Simulation summary

SrPd5 [No. 191] by r2SCAN+rVV10 → volume 18.3 Å³ per atom; vs experimental value: volume = 18.37 Å³/atom (diffraction)
Cs4Mg3Cl10 [No. 139] by r2SCAN+U, scaled to measurement → Mn²⁺ luminescence energy from r2SCAN+U 2.21 eV
La5Ge3 [No. 193] by r2SCAN → volume 30.7 Å³ per atom
LuSb15Br48(11-1) surface [No. 8] by r2SCAN+rVV10 → specific surface energy 0.17 J m⁻²